Computed values

According to sX-LDA, CdAs₂ (No. 98) (+2% biaxial strain parallel to (110), zero out-of-plane strain) has a theoretical minimum direct energy gap of 1.069 eV and a median ħω of optical transitions of 3.169 eV. At the HSEsol level, BaFI (P4/nmm) (on the lattice of BaFBr) shows a theoretical minimum direct energy gap of 4.356 eV. At the SCAN level, Sr₂CoTaO₆ (No. 225) shows a theoretical minimum direct energy gap of 1.824 eV. At the HSE06 level, KScS₂ (No. 5) (at the lattice parameters of KAlS₂) shows a theoretical minimum direct energy gap of 3.244 eV. At the B3LYP level, ZrSiC₂ (No. 186) shows a theoretical minimum direct energy gap of 2.075 eV. At the r2SCAN+D3(BJ) level, SiF₂O₃S₂ (No. 152) shows a theoretical minimum direct energy gap of 2.615 eV. According to SCC-DFTB+LJ (tight binding), C₂₂H₁₄N₂O₂S (No. 15) (+1.6% biaxial strain parallel to (100), zero out-of-plane strain) has a theoretical minimum direct energy gap of 2.446 eV. According to evGW0@r2SCAN, In2Si2O7 (C2/m) (at 10 GPa) has a theoretical minimum direct energy gap of 6.063 eV and a median ħω of optical transitions of 14.50 eV. At the r2SCAN+rVV10 level, ordered PbSe₀.₅Te₀.₅ (No. 156) shows a theoretical minimum direct energy gap of 1.217 eV. In experiments on PbSe0.5Te0.5 (alloy, Fm-3m), the band gap is 0.3 eV (300 K, optical gap). At the rev-vdW-DF2 level, Cu₂MoSe₄ (No. 121) (+3.6% shear deformation between [100] and [001]) shows a theoretical minimum direct energy gap of 1.042 eV. According to rev-vdW-DF2, alpha-quartz SiO₂ (No. 154) has a theoretical minimum direct energy gap of 6.471 eV. In the lab, SiO2 (P42/mnm) shows an optical gap of 8.75 eV (single crystal, 290 K, optical absorption threshold). According to r2SCAN, NaCl (No. 160) has a theoretical minimum direct energy gap of 5.540 eV. When NaCl (NaCl type, Fm-3m) is measured, the band gap is 8.5 eV. According to HSE06, Li3AcSb2 (P-3m1) (on the lattice of Li3AcBi2) has a theoretical minimum direct energy gap of 1.332 eV. According to HSE06, Mg₃Sb₂O₈ (No. 64) has a theoretical minimum direct energy gap of 3.484 eV. According to r2SCAN, Zn₈S₅Se₂Te (No. 156) (-1.5% equibiaxial strain in (0001)) has a theoretical minimum direct energy gap of 0.577 eV. At the LDA level, Zn7HgSe7Te (P3m1) (remark: doubtful: the gap is so narrow that the bands may be crossed or inverted) shows a theoretical minimum direct energy gap of 0.031 eV. At the vdW-DF-cx level, MgScInSiO6 (R3) shows a theoretical minimum direct energy gap of 3.542 eV. According to r2SCAN, ordered NaBr₀.₅I₀.₅ (No. 74) has a theoretical minimum direct energy gap of 4.232 eV. At the HSE06 level, orthorhombic AgCNS (+2% [001] uniaxial strain, lateral dimensions fixed) shows a theoretical minimum direct energy gap of 3.574 eV. According to HISS+SOC, AuCoO₂ (No. 194) (under uniaxial strain of -1.5% in the [0001] direction) has a theoretical minimum direct energy gap of 2.475 eV. According to HSE06, HgCd₆S₇ (No. 160) has a theoretical minimum direct energy gap of 1.641 eV. According to PBE0-1/3, MgCd2HgS4 (I-42m) (+1.6% uniaxial strain along [100], other dimensions held) has a theoretical minimum direct energy gap of 3.329 eV and a median ħω of optical transitions of 8.149 eV. According to CAM-B3LYP, CdHg₂ZnTe₄ (No. 82) has a theoretical minimum direct energy gap of 2.943 eV. At the PBEsol level, Sn₂SiGe₃Se₁₂ (No. 1) shows a theoretical minimum direct energy gap of 1.077 eV. At the HSEsol+SOC level, Na5PO4Te (P4/nmm) (on the lattice of Ag5PO4Te) shows a theoretical minimum direct energy gap of 4.131 eV. According to SOGGA11, Ag₃Zn₆Ga₂BO₁₂ (No. 23) has a theoretical minimum direct energy gap of 0.174 eV. At the LDA level, C₈H₆N₂O₂S₄ (No. 2) shows a theoretical minimum direct energy gap of 1.218 eV. At the HSE06 level, InAl4N2P3 (R3m) (-1% biaxial strain in the (0001) plane) shows a theoretical minimum direct energy gap of 0.564 eV, a strain-induced change in total energy of 2.395 meV/atom and an average in-plane stress (σ_xx + σ_yy)/2 (tensile > 0) of -2.265 GPa. According to r2SCAN, La2Zr2O7 (Fd-3m) (at 6 GPa) has a theoretical minimum direct energy gap of 4.540 eV. At the r2SCAN level, La6SbPO6 (Cm) shows a theoretical minimum direct energy gap of 0.992 eV. At the mBJ level, PbSrTi₂O₆ (No. 123) shows a theoretical minimum direct energy gap of 2.726 eV. According to GW (G0W0 from HSE06), SiP (No. 12) has a theoretical minimum direct energy gap of 1.924 eV. As measured, SiP (Cmc21) has a band gap of 1.71 eV.